tetragonal CuO (copper monoxide) in P4_2/mmc, tetragonal, (101) surface by learned potential, on a structure that it relaxed and DFT didn't → adsorption energy of H by a learned potential, which relaxed the structure -1.35 eV, adsorption energy of OH by a learned potential, which relaxed the structure 0.29 eV, adsorption energy of H less that of OH by a learned potential, which relaxed the structure -1.64 eV
Hg2GeO4 in Fddd by r2SCAN+U → density 8.60 g/cm³, energy above competing phases 2 meV/atom
tetragonal Mg3Au2In3 in P4/mmm, tetragonal by PBE → volume 22 Å³/atom
monoclinic AgAuF8 in C2, monoclinic by PBE → energy of formation -0.9 eV/atom
rhombohedral MnRuO3 in R-3, rhombohedral, double counting: following, kelvin: 600 by PBEsol+DMFT at 600 K, paramagnetic → gap of the paramagnet by DMFT 0.4 eV, paramagnet's largest lasting local moment along one axis by DMFT 4.7 μB, largest instantaneous local moment along one axis by DMFT 4.77 μB
trigonal Tl6HgO4 in P-3m1, trigonal by r2SCAN+rVV10 → density 10.05 g/cm³, energy above competing phases 32 meV/atom, cohesive energy 3.03 eV/atom
triclinic LiOH·3H2O in P1, triclinic by r2SCAN+rVV10 → energy of formation -1.2 eV/atom
monoclinic La2NiMnO6 (lanthanum nickel manganese oxide) in P2_1/c, monoclinic by r2SCAN+U → density 6.93 g/cm³
Ba3HgTa2O9 in P-3c1 by r2SCANh → volume 15 Å³/atom
rhombohedral PdPtSnO6 in R3, rhombohedral by r2SCAN+rVV10 → energy of formation -0.9 eV/atom
monoclinic Cs4K2Ni2O7 in C2/m, monoclinic by r2SCAN → calculated least direct gap 0.44 eV
rhombohedral BaHf(BO3)2 in R-3m, rhombohedral by r2SCAN → volume 13 Å³/atom; vs experiment: BaHf(BO3)2 (R3c): volume 13.00 Å³/atom (295 K, diffraction)
SnBrCl in Pnma by r2SCAN → electronic permittivity by r2SCAN 5.17
orthorhombic BeBrF in Cmc2_1, orthorhombic by r2SCAN+rVV10 → calculated least direct gap 6.55 eV
cubic Rb2AgTmCl6 in Fm-3m, cubic by r2SCAN+rVV10 → volume 29 Å³/atom
trigonal Co2Be3 in P-3m1, trigonal, NSP calculation by r2SCAN → volume 10 Å³/atom
RbK(NO3)2 in R3m by r2SCAN → density 2.53 g/cm³, energy above competing phases 5 meV/atom
orthorhombic CsLa2CuS4 in Cmcm, orthorhombic by r2SCAN+rVV10 → net moment 0.0 μB/atom
tetragonal NiGe (nickel monogermanide) in P4/nmm, tetragonal by r2SCAN → net moment 0.0 μB/atom
cubic Li3NbSe4 in P-43m, cubic by HSE06 → energy of formation -1.1 eV/atom
Na3NbS4 in I-43m by PBE → density 2.57 g/cm³, energy above competing phases 35 meV/atom, cohesive energy 3.91 eV/atom
tetragonal TiMn2Ge2 in I4/mmm, tetragonal by r2SCAN → lead of parallel spins over the best other order 44 meV per magnetic atom
tetragonal HfCrGe in P4/nmm, tetragonal, NSP calculation by r2SCAN → density 10.66 g/cm³, cohesive energy 4.93 eV/atom, states at Fermi level 0.71 per eV per atom
SnS in Ama2 by rev-vdW-DF2 → volume 24 Å³/atom; vs experiment: SnS (Pnma): volume 24.19 Å³/atom (diffraction)
YBr in P21/m by r2SCAN+rVV10 → net moment 0.1 μB/atom
TiReB in Cmcm by r2SCAN → volume 12 Å³/atom
tetragonal Ba2Sr2Cu3FeO8 in P-4m2, tetragonal by a study of an altermagnet's splitting in HSE06 (with r2SCAN's k-mesh correction) (remark: from a coarse k-mesh) → mean altermagnetic splitting in HSE06 0.044 eV
monoclinic La2O(CN2)2 in C2/m, monoclinic by r2SCAN → density 4.35 g/cm³, cohesive energy 6.41 eV/atom
rhombohedral LaY2Ni9 in R-3m, rhombohedral by r2SCAN → energy of formation -0.3 eV/atom
ThCr2Si2-type LaCo2P2 by PBE → density 6.61 g/cm³, energy above competing phases -26 meV/atom, cohesive energy 5.26 eV/atom, states at Fermi level 0.69 per eV per atom
triclinic Cs6FeMo2O10 in P1, triclinic by r2SCAN+U → net moment 0.0 μB/atom
antifluorite Mg2Ge in Fm-3m, start: HSE06 by GW (G₀W₀@HSE06) → calculated band gap 0.8 eV; vs experiment: band gap 0.55 eV (cubic)